[r2SCAN+U fit to orders] Ba6FeO7 (space group Immm), transition: Néel: Curie-Weiss temperature from energy mapping = -289 K, magnon bandwidth W from a fit to the energies of magnetic configurations = 39 meV, magnon velocity vm by energy-mapping analysis = 21.6 km s⁻¹
[r2SCAN+U] double perovskite Ba2CoWO6: min(donor d weight at VB edge, acceptor d weight at CB edge) = 36 %
[a study of an altermagnet's splitting in HSE06 (with r2SCAN's k-mesh correction)] LiMn2SbTe (space group P4mm): HSE06-calculated average altermagnetic (AM) splitting of opposite-spin bands = 0.184 eV
[r2SCAN+rVV10] Nb3SeCl7 (space group P3m1): E_f = -1.62 eV atom⁻¹
[r2SCAN meta-GGA] Li5CBr (space group P-6m2): E_f = -0.25 eV atom⁻¹
[r2SCAN+U+rVV10] CoTcCl5 (space group C2/m): calculated smallest direct band-gap energy Eg,dir = 0.92 eV
[GGA-PBE] wurtzite barium oxide (space group P63mc): density = 4.84 g/cm^3, decomposition energy ΔEd (compound minus competing phases) = 10 meV per atom, E_coh = 5.01 eV atom⁻¹ [measured: BaO (Fm-3m): density = 5.992 g/cm³, cohesive energy = 983 kJ/mol, or 5.09 eV per atom (298.15 K, enthalpy of atomisation at 298 K)]
[r2SCAN meta-GGA] lithium thioindate (LiInS2) (space group Fd-3m): mean atomic volume = 18.8 Å3/atom [measured: LiInS2 (Pna21): volume = 22.43 Å³/atom (diffraction)]